DFT results

AuLaSb2 (space group P4/nmm, No. 129) by HSE06 → atomic volume 26.1 Å3/atom; vs experiment: volume 25.66 Å³/atom (diffraction)
GeIn4S2SiTe4 (space group Amm2, No. 38), 1.5 GPa by PBEsol → atomic volume 24.8 Å3/atom
MgZnCdSe2Te (space group P1) by PET-OMAD-S (machine-learned potential) → atomic volume 27.4 Å3/atom
GePTe3 (space group R-3, No. 148) by LDA → atomic volume 26.7 Å3/atom
Li3RhO4 (space group Cmmm), -1% biaxial strain in the (010) plane by r²SCAN → atomic volume 8.7 Å3/atom
MgNaP (space group P-6m2, No. 187) by PBEsol → atomic volume 23.7 Å3/atom
Al2HfV (space group P4/mmm, No. 123) by MACE-MPA-0 (machine-learned potential) → atomic volume 16.3 Å3/atom
AuSbSn (space group F-43m) by HSE06 → atomic volume 26.0 Å3/atom
MoNi2Ru (space group I4/mmm, No. 139) by r²SCAN → atomic volume 12.4 Å3/atom
CuMg2Zr (space group I4/mmm, No. 139) by PBEsol → atomic volume 18.8 Å3/atom
anti-ReO3 tricopper nitride by HSEsol → atomic volume 13.4 Å3/atom; vs experiment: volume 13.87 Å³/atom (diffraction)
AcO6ScTe (space group P312, No. 149), -2% uniaxial deformation along [0001] by MACE-MPA-0+D3(BJ) (machine-learned potential) → atomic volume 14.5 Å3/atom
BaC2N2Se2 (space group C2/c, No. 15) by r²SCAN → atomic volume 23.5 Å3/atom
Pd2W (space group Immm, No. 71) by EAM (force field) → atomic volume 16.1 Å3/atom
VPtGa (space group F-43m) by LDA → atomic volume 16.1 Å3/atom
CaClI (space group C2/m, No. 12) by SevenNet-l3i5+D3(BJ) (machine-learned potential) → atomic volume 33.7 Å3/atom
BInN2 (space group P-4m2, No. 115), 3 GPa by PET-MAD-S 1.6 (machine-learned potential) → atomic volume 9.8 Å3/atom
RuWP2 (space group P63/mmc) by r²SCAN+rVV10 → atomic volume 14.2 Å3/atom
AgCa4Zn (space group I422, No. 97) by HSE06 → atomic volume 32.2 Å3/atom
AlRhTi2 (space group P4/mmm, No. 123) by AM05 → atomic volume 14.8 Å3/atom
CdO6Sr2Te (space group Fm-3m, No. 225) by PBEsol → atomic volume 13.9 Å3/atom
AgCCo3 (space group Pm-3m, No. 221) by PBEsol → atomic volume 10.6 Å3/atom
CdLiRbS2 (space group I-4m2, No. 119) by r²SCAN → atomic volume 24.4 Å3/atom
LiPtScSn (space group F-43m, No. 216), (001)-plane biaxial strain: +1% by LDA → atomic volume 16.4 Å3/atom